Simulation summary

PET-MAD-S 1.6 (machine-learned potential) predicts that a freestanding sheet of Zr<sub>2</sub>As<sub>2</sub>ClBr (remark: without LO-TO splitting) has a highest zone-center phonon frequency of 273 cm-1.
r²SCAN+rVV10 predicts that YGaN<sub>2</sub> [P3m1] has a volume of 15 Å³/atom.
TASK gives zinc-blende AlSb a calculated band gap of 2.2 eV. When it is measured, the band gap is 1.6 eV.
DFT (PBE) predicts that ZrN<sub>2</sub> [Fm-3m] (at 6 GPa) has a density of states within about 0.2 eV of the Fermi level of 0.936 states/eV per atom and a mean Fermi velocity of 4.538 10⁵ m/s.